Q: What does HSE06+D3(BJ) give for neutral V_Cd (site 1 of 2) in CdAt2 (R-3m) (24 atoms per supercell)?
A: The calculated maximum bandgap in the neighbourhood of the Fermi energy is 1.761 eV, the calculated highest occupied to lowest unoccupied eigenvalue gap is 0.000 eV, the M_tot per cell is 2 μB and the maximum local spin moment is 0.257 μB.

Q: What does PBE0-1/3 give for Nb3Ni5Sb5 (C2)?
A: The calculated maximum bandgap in the neighbourhood of the Fermi energy is 1.521 eV and the calculated highest occupied to lowest unoccupied eigenvalue gap is 1.521 eV.

Q: What does WC give for neutral V_Zr in HfZrO4 (I4_1/amd) (24 atoms per supercell) (remark: doubtful: the moment doesn't fit the electron count, so bands are partly filled on this k-mesh)?
A: The calculated maximum bandgap in the neighbourhood of the Fermi energy is 2.994 eV and the calculated highest occupied to lowest unoccupied eigenvalue gap is 0.000 eV.

Task: estimate the HSE03 result for Ga4PAs3 (Amm2).
Answer: calculated maximum bandgap in the neighbourhood of the Fermi energy 1.475 eV and calculated highest occupied to lowest unoccupied eigenvalue gap 1.475 eV
In experiments on Ga4PAs3 (alloy, F-43m), the band gap is 1.72 eV (film, photoluminescence).

Q: What does LDA give for Cl_S (next to 3 Hf) in HfSn2S2Se4 (P3m1) (substitution level 1/8) (remark: doubtful)?
A: The calculated maximum bandgap in the neighbourhood of the Fermi energy is 0.266 eV.

Q: What does HSE give for Ni_Li (3-fold site) in Li2O (Pnma) (substitution level 1/32)?
A: The calculated maximum bandgap in the neighbourhood of the Fermi energy is 4.242 eV, the calculated highest occupied to lowest unoccupied eigenvalue gap is 4.242 eV, the M_tot per cell is 1 μB and the maximum local spin moment is 0.948 μB.
When undoped Li2O (Fm-3m) is measured, the band gap is 8.0 eV (single crystal).

Task: estimate the DD-RSH-CAM result for Zn4STe3 (Amm2).
Answer: calculated maximum bandgap in the neighbourhood of the Fermi energy 1.699 eV and calculated highest occupied to lowest unoccupied eigenvalue gap 1.699 eV

Task: estimate the GGA-PBEsol result for neutral V_Cl in LuWO4Cl (P-1) (42 atoms per supercell).
Answer: calculated maximum bandgap in the neighbourhood of the Fermi energy 3.331 eV and calculated highest occupied to lowest unoccupied eigenvalue gap 0.000 eV

Task: estimate the RS-DDH result for Mg4AlNbO8 (F-43m).
Answer: calculated maximum bandgap in the neighbourhood of the Fermi energy 6.589 eV and calculated highest occupied to lowest unoccupied eigenvalue gap 6.589 eV

Q: What does HISS give for Ba2MnS3 (Pnma) (remark: not the ground state)?
A: The calculated maximum bandgap in the neighbourhood of the Fermi energy is 3.011 eV, the calculated highest occupied to lowest unoccupied eigenvalue gap is 3.011 eV and the maximum local spin moment is 4.482 μB.
Experiment gives Ba2MnS3 (Pnma) an ordered moment of 3.38 μB (orthorhombic Pnma, single crystal, for Mn, 4 K, single-crystal neutron diffraction).

Q: What does r2SCANh give for Pt substituting for Ta in double perovskite Sr2AlTaO6 (Fm-3m) (1 in 4)?
A: The calculated maximum bandgap in the neighbourhood of the Fermi energy is 3.308 eV, the calculated highest occupied to lowest unoccupied eigenvalue gap is 0.000 eV, the M_tot per cell is 1 μB and the maximum local spin moment is 0.347 μB.

Task: estimate the optB88-vdW result for Sb_Te (site 2 of 4) in WMoS2Te2 (Pm) (substitution level 1/8).
Answer: calculated maximum bandgap in the neighbourhood of the Fermi energy 0.332 eV and calculated highest occupied to lowest unoccupied eigenvalue gap 0.000 eV

Task: estimate the HSE result for N_O (next to 1 Si) in HfTi2SiO8 (P2) (substitution level 1/16).
Answer: calculated maximum bandgap in the neighbourhood of the Fermi energy 2.930 eV, calculated highest occupied to lowest unoccupied eigenvalue gap 2.930 eV, M_tot per cell 1 μB and maximum local spin moment 0.668 μB

Task: estimate the HSE result for Zr substituting for Ga in wolframite-type GaTaO4 (P2/c) (1 in 4).
Answer: calculated maximum bandgap in the neighbourhood of the Fermi energy 4.710 eV and calculated highest occupied to lowest unoccupied eigenvalue gap 0.000 eV
Experiment gives undoped GaTaO4 (P2/c) a band gap of 4.61 eV (powder, diffuse reflectance).

Task: estimate the CAM-B3LYP result for P_As in Tl2CuAsO4 (P2_1) (substitution level 1/4).
Answer: calculated maximum bandgap in the neighbourhood of the Fermi energy 6.157 eV and calculated highest occupied to lowest unoccupied eigenvalue gap 6.157 eV

Task: estimate the B3LYP result for BaScAgS2Se (Cmcm).
Answer: calculated maximum bandgap in the neighbourhood of the Fermi energy 2.478 eV and calculated highest occupied to lowest unoccupied eigenvalue gap 2.478 eV

Q: What does HSE12 give for neutral V_Al (next to 4 Sb) in Al5AsSb4 (I-4) (40 atoms per supercell) (remark: doubtful)?
A: The calculated maximum bandgap in the neighbourhood of the Fermi energy is 1.025 eV, the M_tot per cell is 3 μB and the maximum local spin moment is 0.349 μB.

Task: estimate the SCAN0 result for Hf_Nb in Ba3SrNb2O9 (P-3m1) (substitution level 1/4).
Answer: calculated maximum bandgap in the neighbourhood of the Fermi energy 3.536 eV, calculated highest occupied to lowest unoccupied eigenvalue gap 0.000 eV, M_tot per cell 1 μB and maximum local spin moment 0.320 μB

Q: What does HISS+SOC give for neutral Zn_Cd in CdZnTe2 (P3m1) (36 atoms per supercell)?
A: The calculated maximum bandgap in the neighbourhood of the Fermi energy is 1.705 eV and the calculated highest occupied to lowest unoccupied eigenvalue gap is 1.705 eV.

Q: What does LMBJ give for hexagonal perovskite BaNiO3?
A: The calculated maximum bandgap in the neighbourhood of the Fermi energy is 2.786 eV and the calculated highest occupied to lowest unoccupied eigenvalue gap is 2.786 eV.

Q: What does HSE give for Ba3Y4O9 (R3)?
A: The calculated maximum bandgap in the neighbourhood of the Fermi energy is 4.944 eV and the calculated highest occupied to lowest unoccupied eigenvalue gap is 4.944 eV.
In the lab, it shows a band gap of 5.59 eV (powder, diffuse reflectance).

Q: What does DD-r2SCANH give for neutral Zn_Mg (site 4 of 4) in Mg4CdZn3O8 (P3m1) (48 atoms per supercell)?
A: The calculated maximum bandgap in the neighbourhood of the Fermi energy is 3.391 eV and the calculated highest occupied to lowest unoccupied eigenvalue gap is 3.391 eV.

Q: What does r²SCAN give for Ru substituting for Cu in chalcopyrite CuGaTe2 (I-42d) (1 in 10)?
A: The calculated maximum bandgap in the neighbourhood of the Fermi energy is 0.520 eV and the calculated highest occupied to lowest unoccupied eigenvalue gap is 0.520 eV.
When undoped CuGaTe2 (chalcopyrite, I-42d) is measured, the band gap is 1.24 eV (direct).

Task: estimate the HSE result for Pd substituting for In in TlSe-type InGaTe2 (I4/mcm) (12.5% Pd).
Answer: calculated maximum bandgap in the neighbourhood of the Fermi energy 0.299 eV and calculated highest occupied to lowest unoccupied eigenvalue gap 0.000 eV